Simulation summary

formula	space group	system	theory	remark	result	experiment
TiO2-II	Pbcn	-	HISS	-	calculated largest gap near EF 4.981 eV; calculated occupied-unoccupied gap 4.981 eV	TiO2 (Pbcn): optical gap 3.18 eV (nanostructure, roughly, taken as an indirect gap, at an unstated temperature, by EELS and diffuse reflectance, on a nanocrystalline powder)
1T-TiS2	P-3m1	point defect Hf_Ti, 1 in 9	GW (G₀W₀@HSE06)	-	calculated largest gap near EF 0.970 eV; calculated occupied-unoccupied gap 0.970 eV	undoped TiS2 (C6, P-3m1): optical gap 0.7 eV (298 K, Ti1+xS2, x near 0)
Zn2HgSSe2	Pm	point defect Ga_Zn (site 2 of 4), 1 in 8	HSE06	-	calculated largest gap near EF 0.875 eV; calculated occupied-unoccupied gap 0.000 eV	-
ordered In0.125Ga0.75Al0.125N	F-43m	neutral point defect Vac_N (next to 3 Ga and 1 In), 32-atom cell	GGA-PBEsol	doubtful: the moment doesn't fit the electron count, so bands are partly filled on this k-mesh	calculated largest gap near EF 1.614 eV; calculated occupied-unoccupied gap 0.000 eV	-
ordered In0.375Ga0.625P0.875As0.125	Pmm2	point defect Al_Ga (site 4 of 5), 1 in 10	N12	-	calculated largest gap near EF 1.107 eV; calculated occupied-unoccupied gap 1.107 eV	-
ordered CaSe0.5Te0.5	P4/mmm	neutral point defect Vac_Ca (next to 2 Se and 4 Te), 32-atom cell	DD-RSH-CAM	-	calculated largest gap near EF 2.381 eV; largest single-site spin moment (m_max) 0.190 Bohr magnetons	-
BrCl	Cmcm	neutral Br-on-Cl antisite, 32-atom cell	r²SCAN	-	calculated largest gap near EF 1.925 eV; calculated occupied-unoccupied gap 1.925 eV	-
ordered In0.5Al0.5Cl3	-	point defect S_Cl in a sheet, 1 in 24	HISS	-	calculated largest gap near EF 3.243 eV; calculated occupied-unoccupied gap 3.243 eV; total magnetic moment per cell 1 Bohr magnetons; largest single-site spin moment (m_max) 0.684 Bohr magnetons	-
ordered HfSSe0.6Te0.4	Cm	neutral point defect Se_Te (site 1 of 2), 30-atom cell	r²SCAN	-	calculated largest gap near EF 0.483 eV; calculated occupied-unoccupied gap 0.483 eV	-
Hg5CdSTe5	Cm	neutral point defect Vac_Hg (site 4 of 5), 36-atom cell	HSE06	doubtful: the run may have ended in a false, metastable or unconverged electronic or spin state	calculated largest gap near EF 0.337 eV; calculated occupied-unoccupied gap 0.000 eV	-
AlGaS3	Cmc2_1	-	rVV10	-	calculated largest gap near EF 2.312 eV; calculated occupied-unoccupied gap 2.312 eV	-
K2NiF4-type Ca2SiO4	-	vanadium-for-Ca substitution, 1 in 10	r²SCAN	-	calculated largest gap near EF 2.410 eV; calculated occupied-unoccupied gap 2.410 eV	-